DFT results

According to PBEsol, a two-dimensional (2D) nanosheet of In2SeTe has a computed band gap of 1.44 eV.
According to WC, K2SbNbO6 (Pm) has a computed band gap of 0.70 eV.
At the LDA level, MgMnS2 (C2/m, no. 12) (+2.25% shear strain between [001] and [010]) shows a computed band gap of 0.99 eV.
At the HSE06 level, BiKMn (P4/nmm, no. 129) shows a computed band gap of 1.18 eV.
At the HSE03 level, ScGaO3 (Cm) (on the lattice of ScAlO3) shows a computed band gap of 4.63 eV.
According to PBE, Al3La2O9Y (P4/mmm, no. 123) (+1.5% biaxial strain in the (001) plane, other dimensions held) has a computed band gap of 3.05 eV.
At the GW (G0W0 from LDA) level, CuAu-ordered AsGa2P (P-4m2, no. 115) (-1% biaxial strain in the (001) plane) shows a computed band gap of 1.59 eV. In experiments on unstrained AsGa2P (alloy, F-43m), the band gap is 2.0 eV (300 K).
At the SCAN level, a two-dimensional (2D) nanosheet of PdPtS2Se2 shows a computed band gap of 1.48 eV.
According to LDA+U, CuGaO2 (R3m) (at 1.5 GPa) has a computed band gap of 0.00 eV. When CuGaO2 (Pna21) is measured, the optical gap is 1.47 eV (at an unstated temperature, by diffuse reflectance, on a powder).
According to PBEsol, AlGa5N6 (Cm, no. 8) (+0.8% biaxial strain in the (010) plane) has a computed band gap of 1.92 eV.
At the r2SCAN+SOC level, Re2Mo2SeTe7 (Pm) shows a computed band gap of 0.00 eV.
At the PBEsol level, BC8 Ge (-2% biaxial strain in the (111) plane) shows a computed band gap of 0.00 eV.
At the PBEsol0 level, AlGaN2 (R3m, no. 160) (R3m order with 12% unlike pairs) shows a computed band gap of 4.28 eV.
At the HSE03 level, GaIn3N4 (Pm, no. 6) (+4.5% shear strain between [001] and [010]) shows a computed band gap of 0.80 eV.
At the HSE06 level, AgCl3Li2 (Immm, no. 71) (+1.6% biaxial strain in the (100) plane) shows a computed band gap of 4.19 eV.
According to HSE06@PBE, alpha-PbO2-type O2Sn (Pbcn, no. 60) (+2% biaxial strain in the (010) plane) has a computed band gap of 2.65 eV. Measurements on O2Sn (Pbcn) find a band gap of 3.74 eV (film, optical transmission).